compound & symmetry & system & experimental value & method & result \\
\hline
monoclinic Na₂O₇Ti₃ & P2₁/m, #11 & - & formation enthalpy = -850 kcal/mol (298 K) & r²SCAN & formation energy -3.04 eV atom⁻¹ \\
beta-GaSe & P63/mmc & - & band gap = 2.0 eV & HSE06 & calculated electronic band gap 1.67 eV \\
orthorhombic S₃Sb₄Se₃ & Pmc2₁, #26 & - & - & r²SCAN+rVV10 & crystal density 5.26 g/cm³; decomposition energy (negative if stable) 7 meV atom⁻¹; cohesion energy 3.15 eV atom⁻¹ \\
triclinic Cl₆Nb₂Zr & P-1, #2 & - & - & G0W0 with spin-orbit coupling & calculated electronic band gap 1.89 eV \\
orthorhombic AsK₃Se₃W & Pnma, #62 & - & - & HSE06 & calculated direct band gap 1.93 eV; calculated energy gap including spin-orbit interaction 1.90 eV \\
orthorhombic K₂MgO₄Si & Pca2₁, #29 & ion: Mn2+ & - & r²SCAN+U, scaled to measurement & Mn²⁺ emission energy (r2SCAN+U) 2.28 eV \\
Cd2PI & I-42d & - & - & r²SCAN & bulk modulus B 35 GPa \\
monoclinic B₂HfO₅ & P2₁/c, #14 & - & - & HSE06 & calculated direct band gap 6.44 eV; calculated energy gap including spin-orbit interaction 6.30 eV; crystal density 6.87 g/cm³; decomposition energy (negative if stable) -19 meV atom⁻¹ \\